rocksalt CdO, +1% biaxial strain in the (001) plane
functional: revTPSS
cell volume per atom: 13.4 Å³/atom
expt.: unstrained CdO (Fm-3m): volume 12.94 Å³/atom (diffraction)

ZrTi2Pd5 in Imm2
functional: HSE
average DOS within approximately ±0.4 eV of the Fermi level: 0.466 states/eV per atom

TiMo2 in Fd-3m
functional: BLYP
average DOS within approximately ±0.2 eV of the Fermi level: 0.608 states/eV per atom

orthorhombic Co14 Fe1 Pt1 in Amm2
functional: GGA-PBEsol
formation energy from the elements: 0.01 eV per atom

orthorhombic Cu3 Se2 Te2 V1 in Cmm2, P1 order
functional: MACE-MPA-0 (machine-learned potential)
E − E(Cmm2 ordering): 0.000 meV per atom

tetragonal Mo4 Ti3 in I4/mmm
functional: r²SCAN
cell volume per atom: 15.8 Å³/atom

hexagonal Au1 Mn3 Ta2 in P6_3/mmc
functional: GGA-PBEsol
formation energy from the elements: -0.14 eV per atom

rhombohedral Ag1 Fr3 Na2 P1 Sb1 in R3m
functional: HSE
calculated E_g (direct): 1.421 eV

PbHg3S2Se2 in Pmm2, Aem2 order
functional: HSE
formation energy from the elements: -0.27 eV per atom

PbCd3S4 in Pm
functional: GGA-PBEsol
remark: without LO-TO splitting
highest phonon wavenumber at q = 0 (without LO–TO splitting): 298 1/cm

rhombohedral Ge12 Pb3 Si1 in R3m
functional: PET-MAD-S 1.6 (machine-learned potential)
cell volume per atom: 26.3 Å³/atom

orthorhombic B4 Co1 Ni7 in Amm2, +2% uniaxial strain along [001], other dimensions held
functional: SevenNet-0 (machine-learned potential)
strain energy: 4.096 meV per atom
uniaxial stress (+ tensile, − compressive): 7.274 GPa